First-principles data

Zr2HfS6 (P-3m1) | GGA-PBE (remark: without LO-TO splitting) | top optical phonon 270 cm⁻¹
zincblende ZnS, (001) plane strained biaxially by +0.5% | CHGNet 0.3.0 (machine-learned potential) | lowest optical phonon at the zone centre (negative if imaginary) 228.7 cm⁻¹
B1 PbTe | PBE0 | computed band gap 1.6 eV [measured: band gap = 0.3 eV (rock-salt)]
Pb₂ZrTiO₆ (P4/mmm, tetragonal) | GGA-PBEsol (remark: doubtful: it includes the strain energy of another functional's geometry) | energy of formation -2.4 eV per atom
Hg2SSe (P3m1) | PET-MAD-S 1.6 (machine-learned potential) | elastic constant C44 11.81 GPa | Poisson's ratio (Hill average) 0.371 | longitudinal speed of sound in a polycrystal 2.998 km/s | transverse speed of sound in a polycrystal 1.357 km/s | elastic Debye temperature 150.1 K
MgIn₂Se₄, sheet | WC | electron affinity 4.5 eV
TaMoSe₄ (Cm, monoclinic), (100) plane strained biaxially by -2% | PBE+D3(BJ) | lattice constant a 12.67 Å | lattice constant b 3.291 Å | lattice constant c 5.713 Å | density 8.359 g/cm³ | mean distance to the nearest neighbour 2.540 Å | shortest distance from Se to its first shell of neighbours 2.532 Å
LaBiAl2O6 (P4/nbm) | PBEsol+D3 (remark: doubtful: it includes the strain energy of another functional's geometry) | energy of formation -2.9 eV per atom
L12 AuAg₃ | GGA-PBE | density 12.14 g/cm³ | mean distance to the nearest neighbour 2.930 Å | lattice constant a 4.144 Å | mean distance from the Au site to its 12 nearest neighbours 2.930 Å
Sn3SiO8 (P2), +3% uniaxial strain along [100], other dimensions held | GGA-PBE | mean electron mass 0.18 electron masses
normal spinel Mg₂TiO₄ (Fd3̄m, cubic), keeping the Fe₂TiO₄ lattice | PET-OMat-S (machine-learned potential) | bulk modulus 115 GPa [measured: Mg2TiO4 (cubic inverse spinel, Fd-3m): bulk modulus = 166 GPa (powder, 300 K, high-pressure XRD)]
NiAs-type TiS, uniaxial strain ε = -1% along [0001] | GGA-PBE | mean transverse strain 0.346 %